Crystal; Symmetry; Case; Theory; Remark; Result; experiment
Zr2HfC2; P3m1; -; r²SCAN; -; formation energy -0.9 eV per atom; -
Ga3In3P5As; P3m1; -; PBEsol; doubtful; low-frequency dielectric constant 15; -
CuK4Cl5; R3m; -; r²SCAN; -; hole effective mass mh* harmonically averaged over directions 4.678 mₑ; -
TiRb2Br4I2; C2/m; -; PET-OMat-S (machine-learned potential); -; "G_VRH 2.33 GPa; Young's modulus (Voigt–Reuss–Hill average) 6.27 GPa; isotropic Poisson ratio (VRH) 0.343; longitudinal sound speed in the polycrystalline material 1.611 km s⁻¹; shear sound speed (polycrystalline) 0.787 km s⁻¹; elastic Debye temperature θD 77.75 K"; -
AgMg2SrSi; I4mm; -; PBEsol; -; DOS within ~0.2 eV of EF 0.406 states/eV per atom; -
In5BAs6; Pm; -; PBEsol; -; "lowest ω_opt(Γ) (< 0 if imaginary) 31.26 cm-1; spectral reflectance at 589 nm 39.66 %; refractive index at 589 nm 3.920; imaginary part of the refractive index at 589 nm 1.335; refractive index at 193 nm 1.024; imaginary part of the refractive index at 193 nm 2.391"; -
PtCo4Nb; F-43m; +3% (001) biaxial strain; LDA; -; "elastic strain energy 27.12 meV/atom; average in-plane normal stress (+ tensile, − compressive) 11.35 GPa"; -
InCu2Ca; R-3m; -; r²SCAN; -; "DOS within ~0.2 eV of EF 0.390 states/eV per atom; average band velocity magnitude at EF 7.975 10⁵ m/s; G_VRH 27.00 GPa; Young's modulus (Voigt–Reuss–Hill average) 69.03 GPa; c11 139.2 GPa; c12 65.02 GPa"; -
AlAu2Pd3; Cmmm; -1% (001) biaxial strain; PBEsol; -; V/N 15 Å3/atom; -
Lu; P6_3/mmc; -0.75% strain applied along the [11-20] axis; PBEsol; -; V/N 27 Å3/atom; unstrained Lu (P63/mmc): volume = 29.69 Å³/atom (diffraction)
AgCu3Zr2Ge4; C222; -; revTPSS; doubtful: it includes the strain energy of another functional's geometry; formation energy -0.3 eV per atom; -
FeRh4AuGa2; P4/mmm; +1.5% biaxial strain in the (001) plane; PBEsol; -; "DOS within ~0.2 eV of EF 0.668 states/eV per atom; spin polarisation near the Fermi level -14.10 %; maximum spin magnetic moment on a single atom 3.108 μB; magnetocrystalline anisotropy energy (MAE, easy axis positive) 0.066 meV/atom; K_MCA (> 0 for an easy axis) 0.764 MJ/m³; orbital magnetic moment of the most magnetic element 0.061 μB"; -